Calculated properties

Task: estimate the r2SCAN+D3(BJ) result for ordered HfTaTe0.25Se0.75 (I4mm, No. 107).
Answer: atomic volume 21 Å^3/atom

Task: estimate the PET-OMat-S (machine-learned potential) result for Co5In2Ni (R3m, No. 160).
Answer: atomic volume 14 Å^3/atom

Task: estimate the rSCAN result for BeCd3Se2Te2 (Pmm2, No. 25).
Answer: atomic volume 29 Å^3/atom

Task: estimate the r2SCAN meta-GGA result for PtPd2Cu9 (I4/mmm, No. 139) (ordered I4/mmm structure with 56% unlike-atom pairs).
Answer: atomic volume 12 Å^3/atom

Task: estimate the optPBE-vdW result for Rh3Ni2 (R-3m, No. 166).
Answer: atomic volume 13 Å^3/atom

Q: What does LAK give for KH2PO3S (Cm) (+3% biaxial strain in the (001) plane)?
A: The atomic volume is 15 Å^3/atom.
Experiment gives unstrained KH2PO3S (Cm) a volume of 14.40 Å³/atom (293 K, diffraction).

Task: estimate the DFT-LDA result for yttrium monoselenide (YSe) (P6_3mc, No. 186).
Answer: atomic volume 30 Å^3/atom
Measurements on YSe (Fm-3m) find a volume of 23.19 Å³/atom (diffraction).

Q: What does PET-OMat-S (machine-learned potential) give for NpNi2Si2 (I4/mmm, No. 139)?
A: The atomic volume is 15 Å^3/atom.

Q: What does DFT (PBEsol) give for MoPt5Cu4 (P4/mmm)?
A: The atomic volume is 14 Å^3/atom.

Task: estimate the DFT (PBEsol) result for HfZr2Ti2O10 (R3m) (at 10 GPa).
Answer: atomic volume 10 Å^3/atom

Q: What does DFT (PBEsol) give for cubic titanium(II) hydride (+1% strain applied along the [110] axis)?
A: The atomic volume is 7 Å^3/atom.
In experiments on unstrained TiH2 (Fm-3m), the volume is 7.25 Å³/atom (diffraction).

Q: What does DFT (PBEsol) give for BaMn2NP (Cmcm, No. 63) (at a pressure of 5 GPa) (remark: not the ground state)?
A: The atomic volume is 14 Å^3/atom.

Q: What does PBEsol+D3 give for SrN6 (P2_1/m, No. 11)?
A: The atomic volume is 14 Å^3/atom.

Task: estimate the DFT (PBEsol) result for LaAuSbBi (Pmm2) (-2% uniaxial strain along [001]).
Answer: atomic volume 26 Å^3/atom

Q: What does r2SCAN+D3(BJ) give for S (P-1) (at 1 GPa)?
A: The atomic volume is 24 Å^3/atom.
When S (Fddd) at ambient pressure is measured, the volume is 25.78 Å³/atom (diffraction).

Task: estimate the rev-vdW-DF2 result for HfVS3Te (P3m1) (-3% biaxial strain in the (0001) plane).
Answer: atomic volume 21 Å^3/atom